Task: estimate the DFT (PBEsol) result for tetragonal MnCo2Pd9 in P4/mmm.
Answer: compression modulus 197 GPa

Task: estimate the SevenNet-l3i5 (machine-learned potential) result for CoPt in P-3m1 (+1% biaxial strain in the (0001) plane) (remark: doubtful: it relaxed to a cell whose proportions differ from the given one's by over 8%).
Answer: volume 14.1 Å3/atom
In the lab, unstrained CoPt (P4/mmm) shows a volume of 13.34 Å³/atom (diffraction).

Q: What does SevenNet-0 (machine-learned potential) give for triclinic InSeO3H in P-1?
A: The compression modulus is 32 GPa.

Q: What does rVV10 give for tetragonal carbon disulfide in P42/mnm?
A: The volume is 25.8 Å3/atom.

Q: What does MACE-MPA-0 (machine-learned potential) give for tetragonal Ru3Co3Ni in I4mm (remark: without LO-TO splitting)?
A: The highest Γ-point phonon frequency is 216 cm-1.

Task: estimate the DFT (PBEsol) result for tetragonal Zr2IrNi3Si4 in P-4m2.
Answer: density of states within about 0.2 eV of the Fermi energy 0.404 states/eV per atom

Task: estimate the PET-MAD-S 1.6 (machine-learned potential) result for hexagonal Sc3GeN2 in P63/mmc.
Answer: compression modulus 146 GPa

Q: What does DFT (r2SCAN) give for Ni2GeO4 in Fd-3m (+1.5% uniaxial strain along [110])?
A: The magnetic moment per atom is 0.57 μB per atom.

Task: estimate the SevenNet-0 (machine-learned potential) result for monoclinic Ni2AgCu2Al5 in C2/m.
Answer: enthalpy of formation -0.39 eV per atom

Q: What does B1WC give for orthorhombic BaCaCdP2 in Cmc21?
A: The calculated energy gap is 1.67 eV.

Task: estimate the DFT (PBEsol) result for tetragonal CrFe5Al2 in I4/mmm.
Answer: transverse wave speed cT in a polycrystalline solid 3.994 km/s and elastic-constant Debye temperature TD 596.0 K

Q: What does DFT (PBEsol) give for tetragonal VCu in P4/mmm?
A: The cell parameter a is 2.450 Å, the c is 4.012 Å, the ρ is 7.891 g cm⁻³ and the nearest-neighbor distance averaged over all atoms is 2.450 Å.